{"compound": "rocksalt ThN", "space_group": "Fm-3m", "method": "CHGNet 0.3.0 (machine-learned potential)", "shear modulus (Hill average) [GPa]": 56.16, "Young's modulus (Hill average) [GPa]": 154.4, "elastic constant C11 [GPa]": 285.7, "elastic constant C12 [GPa]": 164.7, "elastic constant C44 [GPa]": 53.45, "Poisson's ratio (Hill average)": 0.374}
{"compound": "Sn3TeSeS4", "system": "freestanding sheet", "method": "GGA-PBEsol", "calculated band gap [eV]": 0.95}
{"compound": "HfGeSeTe3", "space_group": "Cmc21", "method": "r²SCAN+D3(BJ)", "formation energy [eV/atom]": -0.64}
{"compound": "W2Cu5Pt7Ni2", "space_group": "I-42m", "method": "WC", "remark": "doubtful: it includes the strain energy of another functional's geometry", "formation energy [eV/atom]": -0.06}
{"compound": "Mo5Fe", "space_group": "C2/m", "method": "r²SCAN", "density [g/cm³]": 9.772, "mean distance to the nearest neighbour [Å]": 2.684, "lattice constant a [Å]": 9.797, "lattice constant b [Å]": 3.139, "lattice constant c [Å]": 6.233, "β of the conventional cell [°]": 108.3}
{"compound": "VIrRhCo", "space_group": "Pmmm", "method": "LDA", "density of states within about 0.2 eV of the Fermi level [states/eV per atom]": 0.611, "mean Fermi velocity [10⁵ m/s]": 4.212}
{"compound": "Fe2Cr3Se8", "space_group": "R3m", "method": "LDA+U", "calculated band gap [eV]": 0.00}
{"compound": "Kr", "space_group": "P63/mmc", "system": "uniaxial strain ∥ [1-100]: +1%", "method": "r²SCAN+D3(BJ)", "remark": "without LO-TO splitting", "highest zone-center phonon frequency [cm-1]": 50}
{"compound": "Mn4C2PSe", "space_group": "P-6m2", "method": "r²SCAN", "transverse speed of sound in a polycrystal [km/s]": 3.431, "elastic Debye temperature [K]": 500.8}
{"compound": "β-PbO", "space_group": "Pbcm", "system": "+3.6% equibiaxial strain in (100), other strain components zero", "observed": "unstrained PbO (P4/nmm): smallest direct gap 2.84 eV (300 K, optical absorption)", "method": "HSE06", "calculated smallest direct gap [eV]": 3.351}
{"compound": "Pd6Se", "space_group": "R-3m", "system": "uniaxial strain ∥ [1-100]: +2%", "method": "r²SCAN", "energy relative to the unstrained cell [meV/atom]": 0.004, "uniaxial stress, positive in tension [GPa]": 0.012}
{"compound": "ordered Ba0.8Ca0.2O", "space_group": "I4/m", "method": "MACE-MPA-0 (machine-learned potential)", "remark": "without LO-TO splitting", "highest zone-center phonon frequency [cm-1]": 308}
{"compound": "AuTlI4", "space_group": "C2/m", "system": "at 2 GPa", "method": "LDA", "volume [Å³/atom]": 33.0}
{"compound": "UCu2As2", "space_group": "P-3m1", "method": "r²SCAN", "volume [Å³/atom]": 18.7}
{"compound": "NaCdCO3F", "space_group": "P-6m2", "method": "SevenNet-0+D3(BJ) (machine-learned potential)", "volume [Å³/atom]": 13.4}
{"compound": "Zr3Ru2Cu", "space_group": "P4/mmm", "method": "LDA", "density of states within about 0.2 eV of the Fermi level [states/eV per atom]": 0.637}
{"compound": "zincblende BN", "system": "(111) plane strained biaxially by +2%", "observed": "unstrained BN (zinc blende, F-43m): highest zone-centre phonon 1055 cm⁻¹ (UV Raman)", "method": "GGA-PBEsol", "remark": "without LO-TO splitting", "highest zone-center phonon frequency [cm-1]": 1044}
{"compound": "MgSiAsP", "space_group": "C2", "system": "C2 order", "method": "ωB97X", "calculated band gap [eV]": 6.24}
{"compound": "ordered RhIn0.25Al0.75", "space_group": "P4/mmm", "system": "(001) plane strained biaxially by -2%", "method": "r²SCAN", "strain normal to the (001) plane [%]": 3.139}
{"compound": "MoRu6Co3", "space_group": "P3m1", "system": "(10-10) plane strained biaxially by +2%", "method": "HSE06", "density of states within about 0.2 eV of the Fermi level [states/eV per atom]": 0.547, "spin polarisation near the Fermi level [%]": 3.67, "largest spin moment on one atom [μB]": 2.301}
{"compound": "Nb2TaMo6", "space_group": "C2/m", "method": "r²SCAN", "lattice constant a [Å]": 13.17, "lattice constant b [Å]": 4.511, "lattice constant c [Å]": 5.314, "density [g/cm³]": 10.63, "mean distance to the nearest neighbour [Å]": 2.747, "β of the conventional cell [°]": 111.2}
{"compound": "RbCuC2", "space_group": "P42/mmc", "observed": "volume 25.13 Å³/atom (diffraction)", "method": "GGA-PBEsol", "volume [Å³/atom]": 24.5}
{"compound": "In2PSb", "space_group": "P3m1", "method": "GGA-PBEsol", "bulk modulus [GPa]": 51}
{"compound": "Ba4NiTaO8", "space_group": "Cmmm", "method": "SevenNet-0 (machine-learned potential)", "bulk modulus [GPa]": 73}
{"compound": "KPrO2", "space_group": "R-3m", "observed": "volume 17.83 Å³/atom (diffraction)", "method": "MS-PBEl", "volume [Å³/atom]": 18.1}
{"compound": "TiNiCuAl", "space_group": "P-3m1", "method": "GGA-PBEsol", "elastic constant C33 [GPa]": 288.8, "elastic constant C44 [GPa]": 60.49, "Poisson's ratio (Hill average)": 0.285, "longitudinal speed of sound in a polycrystal [km/s]": 6.505, "transverse speed of sound in a polycrystal [km/s]": 3.567, "elastic Debye temperature [K]": 499.5}
{"compound": "AgCu2AsSe4", "space_group": "P-42m", "method": "HSE12s", "calculated band gap [eV]": 0.00}
{"compound": "Au8In", "space_group": "I4/mmm", "system": "-0.75% uniaxial strain along [110]", "method": "GGA-PBEsol", "energy relative to the unstrained cell [meV/atom]": 0.184, "uniaxial stress, positive in tension [GPa]": -0.303}
{"compound": "Y4PSe2Te", "space_group": "P2/m", "method": "r²SCAN", "density [g/cm³]": 5.558, "mean distance to the nearest neighbour [Å]": 2.855, "lattice constant a [Å]": 7.102, "lattice constant b [Å]": 4.109, "lattice constant c [Å]": 7.286, "β of the conventional cell [°]": 109.2}
{"compound": "C9H8BrNS", "space_group": "P-1", "method": "TASK", "calculated band gap [eV]": 2.34}
{"compound": "Y5Sc3Bi6As2", "space_group": "R-3m", "method": "r²SCAN", "volume [Å³/atom]": 28.4}
{"compound": "Mn3FeCo2Ni6", "space_group": "Pmm2", "system": "(001) plane strained biaxially by +2%", "method": "PET-OMat-S (machine-learned potential)", "energy relative to the unstrained cell [meV/atom]": 9.247, "mean in-plane stress, positive in tension [GPa]": 6.362}